DFT results

Experimentally, ZrB2 (P6/mmm) has a volume of 10.18 Å³/atom (diffraction). DFT-PBE gives AlB2-type zirconium boride a mean atomic volume of 10.2 Å^3/atom.

DFT-PBEsol gives half-Heusler ScNiSb in F-43m (-2.4% uniaxial strain along [001]) a mean atomic volume of 18.1 Å^3/atom.

Measurements on unstrained LiZnN (F-43m) find a volume of 9.67 Å³/atom (diffraction). DFT-PBEsol predicts that LiZnN in F-43m (-1.5% biaxial strain in the (111) plane) has a mean atomic volume of 9.4 Å^3/atom.

AM05 gives Sc2InYN4 in Cmmm a mean atomic volume of 12.4 Å^3/atom.

DFT (LDA) gives B2 LiMg in Pm-3m a mean atomic volume of 19.0 Å^3/atom.

DFT-PBEsol predicts that RuCoSi in F-43m has a mean atomic volume of 13.4 Å^3/atom.

As measured, unstrained NaF (Fm-3m) has a volume of 12.44 Å³/atom (303 K, diffraction). DFT-PBE gives rock-salt NaF in Fm-3m (-1% uniaxial strain along [110]) a mean atomic volume of 12.9 Å^3/atom.

DFT-r2SCAN gives NbMo in Cmme a mean atomic volume of 16.7 Å^3/atom.

PET-OMAD-S (machine-learned potential) predicts that Sn4SbAs3 in Pm-3m has a mean atomic volume of 24.6 Å^3/atom.

SevenNet-l3i5 (machine-learned potential) gives TaWMo2 in F-43m a mean atomic volume of 16.5 Å^3/atom.

Experimentally, unstrained AlSb (F-43m) has a volume of 28.86 Å³/atom (diffraction). revPBE+D3 predicts that zincblende aluminium antimonide (-3% uniaxial strain along [110]) has a mean atomic volume of 29.2 Å^3/atom.

Experimentally, LaB6 (Pm-3m) at ambient pressure has a volume of 10.26 Å³/atom (diffraction). DFT-PBEsol predicts that lanthanum hexaboride in Pm-3m (at 2.5 GPa) has a mean atomic volume of 9.9 Å^3/atom.

In the lab, unstrained PbTiO3 (P4mm) shows a volume of 12.66 Å³/atom (90 K, diffraction). SevenNet-l3i5+D3(BJ) (machine-learned potential) gives tetragonal lead titanium oxide (+1% biaxial strain in the (001) plane) a mean atomic volume of 12.8 Å^3/atom.

LAK gives zincblende aluminum monophosphide in F-43m (+2% uniaxial strain along [111]) a mean atomic volume of 21.0 Å^3/atom.

When GaN (P63mc) is measured, the volume is 11.52 Å³/atom (diffraction). CHGNet 0.3.0+D3(BJ) (machine-learned potential) predicts that wurtzite gallium mononitride has a mean atomic volume of 11.5 Å^3/atom.

DFT-PBEsol gives WHfC2 in P-6m2 a mean atomic volume of 11.4 Å^3/atom.

DFT-r2SCAN gives RuMo3N4 in P-6m2 a mean atomic volume of 10.1 Å^3/atom.

r²SCAN+D3(BJ) gives Au2CuIn in P-6m2 a mean atomic volume of 17.1 Å^3/atom.

DFT-PBEsol gives GaAlN2 in R3m (at 1.5 GPa) a mean atomic volume of 10.8 Å^3/atom.

Experiment gives TiH2 (Fm-3m) at ambient pressure a volume of 7.42 Å³/atom (diffraction). DFT-PBE gives δ-titanium(II) hydride in Fm-3m (at 6 GPa) a mean atomic volume of 6.9 Å^3/atom.

When unstrained Na2S (Fm-3m) is measured, the volume is 23.39 Å³/atom (diffraction). r²SCAN+D4 gives antifluorite disodium sulfide in Fm-3m (+1% biaxial strain in the (001) plane) a mean atomic volume of 22.9 Å^3/atom.

PET-OMAD-S (machine-learned potential) predicts that ScYAlN3 in P3m1 has a mean atomic volume of 11.2 Å^3/atom.

DFT-PBEsol predicts that IrPd in P4/mmm has a mean atomic volume of 14.2 Å^3/atom.

rev-vdW-DF2 gives NbTaW2 in Cmm2 a mean atomic volume of 16.8 Å^3/atom.

In experiments on MgB2 (P6/mmm), the volume is 9.68 Å³/atom (diffraction). vdW-DF-cx predicts that AlB2-type MgB2 in P6/mmm has a mean atomic volume of 9.7 Å^3/atom.

WC gives GaBP2 in P3m1 (at 1.5 GPa) a mean atomic volume of 15.5 Å^3/atom.

DFT (LDA) predicts that L12 ScAl3 in Pm-3m (at 5 GPa) has a mean atomic volume of 15.5 Å^3/atom.

DFT-PBEsol gives CuAgIn2Te4 in I-4 a mean atomic volume of 31.3 Å^3/atom.

Experiment gives TlInTe2 (I4/mcm) a volume of 32.38 Å³/atom (diffraction). PET-OMAD-S (machine-learned potential) predicts that TlSe-type thallium indium telluride has a mean atomic volume of 31.5 Å^3/atom.

As measured, La (Fm-3m) has a volume of 37.30 Å³/atom (diffraction). DFT-PBEsol predicts that fcc La in Fm-3m has a mean atomic volume of 33.7 Å^3/atom.

RPBE gives AlBN2 in P3m1 a mean atomic volume of 8.5 Å^3/atom.

DFT-PBEsol predicts that CaNi2Si2 in I4/mmm has a mean atomic volume of 14.9 Å^3/atom.